Calculated properties

With SevenNet-0+D3(BJ) (machine-learned potential), we obtain for ZrTiS4 (P-3m1) (+2% biaxial strain in the (0001) plane) (remark: without LO-TO splitting) an ω<sub>max</sub>(Γ) of 330 cm⁻¹.
Calculations on monoclinic Al<sub>8</sub>P<sub>7</sub>As (Cm) with MACE-MPA-0+D3(BJ) (machine-learned potential) (remark: without LO-TO splitting) yield an ω<sub>max</sub>(Γ) of 433 cm⁻¹.
Calculations on orthorhombic ScPb<sub>2</sub>TaO<sub>6</sub> (Pmm2) with MACE-MPA-0 (machine-learned potential) (remark: without LO-TO splitting) yield an ω<sub>max</sub>(Γ) of 704 cm⁻¹. In the lab, ScPb2TaO6 (Fm-3m) shows a highest zone-centre phonon of 823 cm⁻¹ (single crystal, Raman scattering).
With PET-OMat-S (machine-learned potential), we obtain for Ga7AlBi8 (P-4m2) (remark: without LO-TO splitting) an ω<sub>max</sub>(Γ) of 279 cm⁻¹.
Calculations on α-BiB3O6 (C2) (+2.25% biaxial strain in the (100) plane, other dimensions held) with PET-MAD-S 1.6 (machine-learned potential) (remark: doubtful: it relaxed to a cell whose proportions differ from the given one's by over 8%; without LO-TO splitting) yield an ω<sub>max</sub>(Γ) of 1415 cm⁻¹. As measured, unstrained BiB3O6 (C2) has a highest zone-centre phonon of 1484 cm⁻¹ (single crystal, 300 K, polarized infrared reflectivity).
Calculations on cubic Ca<sub>3</sub>CS (Pm-3m) with PET-OMat-S (machine-learned potential) (remark: without LO-TO splitting) yield an ω<sub>max</sub>(Γ) of 385 cm⁻¹.
Calculations on monoclinic CaMgH<sub>4</sub> (P2<sub>1</sub>/m) with PET-OMat-S (machine-learned potential) (remark: without LO-TO splitting) yield an ω<sub>max</sub>(Γ) of 1390 cm⁻¹.
With GFN1-xTB (tight binding), we obtain for a nanosheet of WSSe (remark: without LO-TO splitting) an ω<sub>max</sub>(Γ) of 422 cm⁻¹.
With PBE, we obtain for zinc-blende ZnO ((111) biaxial strain, ε = -2%) (remark: without LO-TO splitting) an ω<sub>max</sub>(Γ) of 383 cm⁻¹. In the lab, unstrained ZnO (P63mc) shows a highest zone-centre phonon of 551.7 cm⁻¹ (single crystal, 10 K, inelastic neutron scattering).
Calculations on orthorhombic TaW (Cmmm) (+2.4% biaxial strain parallel to (001), zero out-of-plane strain) with rev-vdW-DF2 (remark: without LO-TO splitting) yield an ω<sub>max</sub>(Γ) of 175 cm⁻¹.
With SevenNet-l3i5 (machine-learned potential), we obtain for tetragonal CaMnF<sub>4</sub> (I4/mcm) (remark: without LO-TO splitting) an ω<sub>max</sub>(Γ) of 408 cm⁻¹.
Calculations on tetragonal Ca<sub>2</sub>ZnO<sub>2</sub>Cl<sub>2</sub> (I4/mmm) with MACE-MPA-0 (machine-learned potential) (remark: without LO-TO splitting) yield an ω<sub>max</sub>(Γ) of 552 cm⁻¹.
Calculations on rhombohedral B<sub>6</sub>P (R-3m) (at a pressure of 3 GPa) with PBE (remark: without LO-TO splitting) yield an ω<sub>max</sub>(Γ) of 1059 cm⁻¹.
Calculations on Fe3Ni2 (Fmmm) with MACE-MPA-0 (machine-learned potential) (remark: without LO-TO splitting) yield an ω<sub>max</sub>(Γ) of 274 cm⁻¹.
With PET-MAD-S 1.6 (machine-learned potential), we obtain for hexagonal NaNbS<sub>2</sub> (P6<sub>3</sub>/mmc) ((10-10) biaxial strain, ε = -3.6%) (remark: without LO-TO splitting) an ω<sub>max</sub>(Γ) of 428 cm⁻¹.
With PBE, we obtain for ScGaN2 (R-3m) (remark: without LO-TO splitting) an ω<sub>max</sub>(Γ) of 645 cm⁻¹.
Calculations on orthorhombic CoCu<sub>3</sub> (Cmmm) with PET-OMat-S (machine-learned potential) (remark: without LO-TO splitting) yield an ω<sub>max</sub>(Γ) of 260 cm⁻¹.
Calculations on monoclinic In<sub>2</sub>Ga<sub>2</sub>P<sub>3</sub>Sb (Cm) with PBEsol (remark: without LO-TO splitting) yield an ω<sub>max</sub>(Γ) of 346 cm⁻¹.
With r2SCAN, we obtain for trigonal MgZnO<sub>2</sub> (P-3m1) (under uniaxial strain of -1.2% in the [11-20] direction) (remark: without LO-TO splitting) an ω<sub>max</sub>(Γ) of 672 cm⁻¹.
With MACE-MPA-0 (machine-learned potential), we obtain for zinc-blende GaSb (F-43m) (under uniaxial strain of +2% in the [111] direction) (remark: without LO-TO splitting) an ω<sub>max</sub>(Γ) of 197 cm⁻¹. Experiment gives unstrained GaSb (zinc blende, F-43m) a highest zone-centre phonon of 225.6 cm⁻¹ (Raman scattering).
Calculations on orthorhombic Ti<sub>2</sub>GeO<sub>6</sub> (C222) with rigid-ion Morse (force field) (remark: without LO-TO splitting) yield an ω<sub>max</sub>(Γ) of 1006 cm⁻¹.
With PBEsol, we obtain for hexagonal Li<sub>3</sub>As (P6<sub>3</sub>/mmc) (remark: without LO-TO splitting) an ω<sub>max</sub>(Γ) of 464 cm⁻¹.
Calculations on orthorhombic PbZnSeTe (Pmm2) with LDA (remark: without LO-TO splitting) yield an ω<sub>max</sub>(Γ) of 217 cm⁻¹.
With MACE-MPA-0 (machine-learned potential), we obtain for orthorhombic Sn<sub>2</sub>PbSi<sub>5</sub> (Cmm2) (remark: without LO-TO splitting) an ω<sub>max</sub>(Γ) of 370 cm⁻¹.